First-principles data

Experiment gives Bi3Ba (P4/mmm) a resistivity of 160 μΩ cm (single crystal, 295 K, four-probe dc). Within PBEsol with spin–orbit coupling, Bi3Ba [Pm-3m] is found to have an electrical resistivity at 300 K of 85 μΩ-cm.

Sn2Sr5As6 [Pbam] was studied in r²SCAN+rVV10, where its maximum phonon frequency equals 231 cm-1, its highest longitudinal-optic mode frequency at the Brillouin zone centre equals 230 cm-1, its arithmetic mean of the phonon frequencies equals 126 cm-1, its Debye temperature from the first moment of the phonon density of states equals 241 K, its largest gap in the phonon spectrum equals 0 cm-1 and its vibrational zero-point energy equals 23.4 meV/atom.